Crystal	Space group	Case	Functional	Remark	Result	observed
(001) orthorhombic La2ZnO4 surface	Pnma, no. 62	-	r²SCAN	-	surface energy γ 0.92 J m-2	-
monoclinic NiWO4	P2/c, no. 13	-	r2SCAN+rVV10	-	atomic volume 10.5 Å3/atom	volume = 10.65 Å³/atom (diffraction)
(10-14) μ-Nb7Ni6 surface	-	-	r²SCAN	-	work function 3.97 eV	-
Ba2Ta2O7	Cmcm	-	DD-r2SCANH with spin-orbit coupling	-	DD-r²SCANH Eg(min. direct) − Eg(fundamental) 0.00 eV	-
tetragonal TlPrTe4	P4/nbm, no. 125	-	r2SCANh	-	mass density 6.71 g/cc; signed distance to the hull of all other phases (positive above) -5 meV per atom	-
Cs3Te2S	P-62m	-	r2SCAN+rVV10	-	shear modulus 5 GPa; elastic modulus 14 GPa	-
tetragonal ZnIn2SnAs4	I-42m, no. 121	arsenic-on-zinc antisite	a hydrogen-like model (on r2SCAN+rVV10's band mass)	a hydrogen-like estimate	donor level below the CBM (DD-RSH-CAM) 0.00 eV	-
monoclinic Fe5Al4Si	C2/m, no. 12	-	r²SCAN	-	shear modulus 82 GPa; elastic modulus 193 GPa	-